Simulation summary

## AlB2-type MoB2
r²SCAN results
remark: doubtful: differences from other cells or methods may come from unequal k-meshes, smearings or other settings; without LO-TO splitting
highest Γ-point phonon frequency: 847 1/cm

## BaSnZr2O6 (Amm2)
PBEsol results
remark: without LO-TO splitting
highest Γ-point phonon frequency: 717 1/cm

## hexagonal Al3ScC3 (No. 194), +1.5% (0001) biaxial strain
r²SCAN results
remark: without LO-TO splitting
highest Γ-point phonon frequency: 853 1/cm

## VNbCN (P3m1)
PET-OMat-S (machine-learned potential) results
remark: without LO-TO splitting
highest Γ-point phonon frequency: 694 1/cm

## orthorhombic Zr2TiO6 (No. 71), at a pressure of 3 GPa
PBE results
remark: without LO-TO splitting
highest Γ-point phonon frequency: 650 1/cm

## tetragonal GaSc5N6 (No. 123)
r²SCAN results
remark: without LO-TO splitting
highest Γ-point phonon frequency: 733 1/cm

## cinnabar HgTe, +2.25% (0001) biaxial strain
r²SCAN results
remark: without LO-TO splitting
highest Γ-point phonon frequency: 180 1/cm
measured: HgTe (zinc blende, F-43m): highest zone-centre phonon = 116 cm⁻¹ (film, 1.5 K, resonant Raman scattering)

## Ga2S3 (R-3c)
MACE-MPA-0 (machine-learned potential) results
remark: without LO-TO splitting
highest Γ-point phonon frequency: 325 1/cm
measured: Ga2S3 (Cc): highest zone-centre phonon = 407 cm⁻¹ (powder, Raman scattering)